Calculated properties

* α-NbO2 (I41/a): PET-OMat-S (machine-learned potential) bulk modulus B 218 GPa [experiment: bulk modulus 236 GPa (distorted rutile (alpha), single crystal, ultrasonic measurements)]
* Zr₅SSe₄Te₅ (P3m1): r²SCAN+rVV10 density 5.709 g/cc, mean nearest-neighbor separation 2.777 Å, unit cell dimension a 3.865 Å, c lattice constant 32.42 Å, average Zr-site bond length (6 nearest neighbors) 2.789 Å
* Fe3Sn2 (R-3m), +3% biaxial strain in the (0001) plane: MACE-MPA-0 (machine-learned potential) volume per atom 17.0 Å³/atom
* MgAu2Ga (Fm-3m): r²SCAN+D4 DOS near EF (about ±0.2 eV) 0.266 states/eV per atom, Fermi velocity averaged over the Fermi surface 11.98 10⁵ m/s
* Hf₂SnS₅Se (P3m1), -3% biaxial strain in the (0001) plane: r²SCAN+D3(BJ) direction-averaged hole mass mh (harmonic mean) 0.306 m₀, strain energy Es 24.01 meV atom⁻¹, average in-plane normal stress (+ tensile, − compressive) -5.779 GPa
* rutile ruthenium dioxide, -1% biaxial strain in the (001) plane: DFT-r2SCAN DOS near EF (about ±0.2 eV) 0.491 states/eV per atom, strain energy Es 3.133 meV atom⁻¹, average in-plane normal stress (+ tensile, − compressive) -4.605 GPa
* BiOF (bismuth oxyfluoride) (P3m1): r²SCAN+D3(BJ) volume per atom 16.5 Å³/atom [experiment: BiOF (P4/nmm): volume 14.66 Å³/atom (diffraction)]
* NiCu₃Al₄ (Cmmm): MACE-MPA-0 (machine-learned potential) (remark: doubtful: it relaxed to a cell whose proportions differ from the given one's by over 8%; without LO-TO splitting) highest phonon wavenumber at q = 0 (without LO–TO splitting) 331 1/cm
* AlBiS (Cmc2₁): MACE-MPA-0 (machine-learned potential) volume per atom 28.0 Å³/atom
* InBNSb (P3m1): DFT-r2SCAN density 6.255 g/cc, mean nearest-neighbor separation 2.086 Å, unit cell dimension a 3.232 Å, c lattice constant 15.34 Å, d_avg (B site to first-shell neighbours) 1.805 Å
* Hf₃Ru₄Zn (R3̄m), +3% biaxial strain in the (0001) plane, other dimensions held: DFT-PBEsol DOS near EF (about ±0.2 eV) 0.526 states/eV per atom, strain energy Es 39.11 meV atom⁻¹, average in-plane normal stress (+ tensile, − compressive) 12.38 GPa
* ZnTa₂O₆ (zinc tantalate) (C2), -1.2% biaxial strain in the (001) plane: DFT-r2SCAN (remark: doubtful) electron effective mass 1.05 m₀
* Pt₃ZrTeSe₇ (P3m1), +3% uniaxial strain along [11-20], other dimensions held: r²SCAN+D3(BJ) DOS near EF (about ±0.4 eV) 0.240 states/eV per atom, strain energy Es 9.258 meV atom⁻¹, uniaxial normal stress (compression negative) 4.262 GPa
* Zr₂CoRuSi₂ (C2/m): PET-OMat-S (machine-learned potential) lowest q = 0 optical phonon frequency ν_opt (minus sign if imaginary) 140.2 1/cm
* CaCdPH (P6₃mc): RS-DDH calculated band gap 1.84 eV
* Sr₂Zn₃Ga₄Pb (P4̄m2): DFT-r2SCAN unit cell dimension a 4.438 Å, c lattice constant 11.10 Å, density 6.513 g/cc, mean nearest-neighbor separation 2.750 Å, min. Sr–1NN distance 3.371 Å, maximum distance from Sr to its first-shell neighbors 4.003 Å
* Mg₄Pb (P3̄m1): PBEsol+D3 volume per atom 23.3 Å³/atom
* NbCo₂Pb (Fm3̄m): SCAN volume per atom 15.3 Å³/atom
* NiAg₃ (P6₃/mmc): vdW-DF2 calculated band gap 0.00 eV
* Pt₃Ni (P6₃/mmc), at 8 GPa: DFT-PBEsol spin polarisation in the vicinity of the Fermi level -41.38 %, maximum site-projected spin moment 0.602 μB
* NbPd (P4/nmm): HISS bulk modulus B 213 GPa
* Sc₄Sb₂PSe (P4/mmm): HISS bulk modulus B 85 GPa
* TaNbSbO₇F (Amm2): SevenNet-l3i5 (machine-learned potential) volume per atom 12.4 Å³/atom
* AuCu₂GaS₄ (I4̄2m): MS-PBEl DOS near EF (about ±0.2 eV) 0.648 states/eV per atom
* InBr₂I (P6₃/mmc): rSCAN (remark: doubtful: it includes the strain energy of another functional's geometry) E_form -0.51 eV atom⁻¹
* C₆Br₄O₆Ru₂ (C2/m), at 4 GPa: evGW0@r²SCAN calculated Eg (direct) 4.798 eV
* hexagonal lithium peroxide: QSGW calculated Eg (direct) 7.450 eV [experiment: optical gap 3.0 eV (powder, 295 K, UV/Vis diffuse reflectance)]
* Ca₅Pb₄Al (P4/mmm), at 2 GPa: DFT-r2SCAN volume per atom 27.6 Å³/atom
* Rh₄NiAl₅ (P4/mmm): DFT-HSE06 calculated band gap 0.00 eV
* Cs₂LiNF₆ (Fm3̄m): DFT-r2SCAN (remark: doubtful) direction-averaged hole mass mh (harmonic mean) 4.362 m₀
* CrFe₃ (Pmmn): DFT (LDA) DOS near EF (about ±0.2 eV) 1.328 states/eV per atom
* Ti6Co5Ir (Immm): DFT-r2SCAN volume per atom 13.7 Å³/atom